Compound	Space group	System	Theory	V/N [Å³/atom]	expt.
Zr6C3N2	C2/m	-	r²SCAN	13.9	-
AuIn3Sr4N4	No. 107	-1.5% isotropic strain within the (001) plane	MACE-MPA-0 (machine-learned potential)	20.2	-
ZnCuRuMg	No. 47	+2.4% isotropic strain within the (001) plane	WC	14.0	-
SnCuSc3Se7	No. 173	-	r²SCAN	22.4	-
InPd2Ti	No. 123	-	r2SCAN+SOC	16.7	-
SnMg6SiNF	No. 216	-	revTPSS	16.5	-
Hf2NbV3N6	No. 156	-	MACE-MPA-0 (machine-learned potential)	10.2	-
Ti2Te	No. 194	-	AM05	19.7	-
MnLi2SiO4	No. 31	-	PBE+U	10.9	volume = 10.52 Å³/atom (295 K, diffraction)
NiCo2Fe5	No. 131	-	SevenNet-0 (machine-learned potential)	11.5	-
AlNa3F6	No. 139	under 5 GPa	HSE06	13.1	AlNa3F6 (P21/c) at ambient pressure: volume = 11.72 Å³/atom (diffraction)
MoCr3Al2C2	P3m1	-	LDA	11.2	-